{"formula": "TiNbCo2Cu2", "sg": "P-3m1", "xc": "MACE-MPA-0 (machine-learned potential)", "bulk elastic modulus [GPa]": 161}
{"formula": "ordered TaMo1.5W1.5", "sg": "Pmmn", "case": "2 + 2 superlattice", "xc": "DFT-r2SCAN", "E_f [eV atom⁻¹]": -0.11}
{"formula": "CaMgPN3", "sg": "Cm", "case": "1 + 1 superlattice", "xc": "DFT-r2SCAN", "lowest photon energy hν with α ≥ 10 μm⁻¹ [eV]": 4.582, "R at 589 nm [%]": 13.12, "refractive index at 589 nm": 2.135, "imaginary refractive index (589 nm)": 0.000, "refractive index at 193 nm": 2.505, "imaginary refractive index (193 nm)": 0.871}
{"formula": "Ba2CPNIBr", "sg": "Pm", "case": "2 + 2 superlattice", "xc": "DFT-r2SCAN", "median optical transition energy [eV]": 6.745}
{"formula": "M'-type yttrium tantalate", "xc": "DFT-PBEsol", "cell volume per atom [Å^3/atom]": 12.1, "observed": "volume 12.22 Å³/atom (diffraction)"}
{"formula": "Cr2HfZrTa2C6", "sg": "Pmm2", "case": "1 + 1 superlattice", "xc": "DFT-PBEsol", "net spin moment [μB/atom]": 0.32}
{"formula": "NbCrB3", "sg": "C2/m", "case": "2 + 2 superlattice", "xc": "SevenNet-l3i5 (machine-learned potential)", "G_Hill [GPa]": 126.4, "Young's modulus (Voigt–Reuss–Hill average) [GPa]": 330.3, "Poisson's ratio (Voigt–Reuss–Hill average)": 0.307, "aggregate compressional wave velocity V_P [km/s]": 8.391, "aggregate shear-wave velocity V_S [km/s]": 4.431, "Debye temperature derived from elastic moduli [K]": 705.1}
{"formula": "Ir3PtCoNi", "sg": "Pc", "case": "2 + 2 superlattice", "xc": "DFT-HSE06", "remark": "doubtful: it includes the strain energy of another functional's geometry", "E_f [eV atom⁻¹]": -0.03}
{"formula": "TaCoNiAl", "sg": "F-43m", "case": "1 + 1 superlattice", "xc": "DFT-HSE06", "DOS near E_F (about ±0.4 eV) [states/eV per atom]": 0.643, "maximum phonon frequency at Γ (simulation cell) [1/cm]": 310.2}
{"formula": "V2IrRh", "sg": "Cmmm", "case": "1 + 1 superlattice", "xc": "DFT-r2SCAN", "E_f [eV atom⁻¹]": -0.53}
{"formula": "CaMgSbI", "case": "atomically thin sheet, two layers, turned 180°, I over Ca", "xc": "DFT (LDA)", "IP [eV]": 5.51}
{"formula": "wurtzite InP", "sg": "P63mc", "xc": "GFN1-xTB (tight binding)", "elastic stiffness c44 [GPa]": 20.36, "Poisson's ratio (Voigt–Reuss–Hill average)": 0.332, "Vickers hardness H_V from an empirical formula [GPa]": 3.866, "aggregate compressional wave velocity V_P [km/s]": 4.739, "aggregate shear-wave velocity V_S [km/s]": 2.377, "Debye temperature derived from elastic moduli [K]": 265.5, "observed": "InP (F-43m): Poisson's ratio 0.292 (isotropic average of measured elastic constants), microindentation hardness 540 kgf/mm², longitudinal speed of sound 5.16 km/s; InP (sphalerite, F-43m): Debye temperature 424 K (200 K, calorimetric, from heat capacity at the stated temperature); InP (zincblende, F-43m): transverse speed of sound 3.103 km/s (300 K, one of two shear modes)"}
{"formula": "AgCuCdSnSe2S2", "sg": "P-4", "case": "2 + 2 superlattice", "xc": "MACE-MPA-0 (machine-learned potential)", "G_Hill [GPa]": 14.62, "Young's modulus (Voigt–Reuss–Hill average) [GPa]": 39.84, "Poisson's ratio (Voigt–Reuss–Hill average)": 0.362, "aggregate compressional wave velocity V_P [km/s]": 3.633, "aggregate shear-wave velocity V_S [km/s]": 1.689, "Debye temperature derived from elastic moduli [K]": 192.9}
{"formula": "Hf2TiN", "sg": "Cmmm", "xc": "DFT-r2SCAN", "E_f [eV atom⁻¹]": -0.90}
{"formula": "In3GaTeSeS2", "sg": "Pm", "case": "1 + 1 superlattice", "xc": "DFT-r2SCAN", "hole eff. mass (directional harmonic avg.) [m_e]": 0.471}
{"formula": "TaSi", "sg": "Pnma", "xc": "MS-B86bl", "E_f [eV atom⁻¹]": -0.34}
{"formula": "HgCN2", "sg": "R-3m", "xc": "MS-PBEl", "electron effective mass m* [m_e]": 0.46}
{"formula": "MnPd4Cu3", "sg": "P4/mmm", "xc": "DFT-r2SCAN", "theoretical energy gap [eV]": 0.00}
{"formula": "discandium carbide (Sc2C)", "sg": "P-3m1", "xc": "DFT-HSE06", "theoretical energy gap [eV]": 0.00}
{"formula": "BaCo2GaAs", "sg": "Cmme", "case": "2 + 2 superlattice", "xc": "v2-sregTM", "net spin moment [μB/atom]": 0.02}
{"formula": "ordered Mg0.75Zn0.25Se", "sg": "P-43m", "xc": "DFT-PBEsol", "E_f [eV atom⁻¹]": -1.07}
{"formula": "Mn2CoSn", "sg": "F-43m", "xc": "DFT-r2SCAN", "DOS near E_F (about ±0.4 eV) [states/eV per atom]": 0.784, "spin polarization near E_F [%]": -54.31, "maximum spin magnetic moment on a single atom [μ_B]": 3.480}
{"formula": "KEuO2", "sg": "R-3m", "xc": "DFT-r2SCAN", "E_f [eV atom⁻¹]": -2.63}
{"formula": "Ba2La4FeCo", "sg": "R3m", "case": "1 + 1 superlattice", "xc": "vdW-DF3-opt1", "DOS near E_F (about ±0.4 eV) [states/eV per atom]": 1.178}
{"formula": "SrCaAgMg", "sg": "Pm", "case": "1 + 1 superlattice", "xc": "DFT-HSE06", "E_f [eV atom⁻¹]": -0.14}
{"formula": "CrRu5", "sg": "P4/mmm", "xc": "TASK", "theoretical energy gap [eV]": 0.00}
{"formula": "Ba2FeRuO6", "sg": "Fm-3m", "xc": "DFT-r2SCAN", "maximum spin magnetic moment on a single atom [μ_B]": 4.002}
{"formula": "Sc4RuCo", "sg": "I422", "xc": "DFT-r2SCAN", "E_f [eV atom⁻¹]": -0.32}
{"formula": "Ru2CuAl2", "sg": "I4mm", "xc": "mTASK", "DOS near E_F (about ±0.4 eV) [states/eV per atom]": 0.772}
{"formula": "A15 Cr3Pt", "sg": "Pm-3n", "xc": "DFT-HSE06", "DOS near E_F (about ±0.4 eV) [states/eV per atom]": 1.076}
{"formula": "VZnGa2", "sg": "I-4m2", "xc": "MS-PBEl", "remark": "doubtful: it includes the strain energy of another functional's geometry", "E_f [eV atom⁻¹]": -0.18}
{"formula": "ZnCdAs4", "sg": "F222", "case": "1 + 1 superlattice", "xc": "OFR2", "E_f [eV atom⁻¹]": -0.11}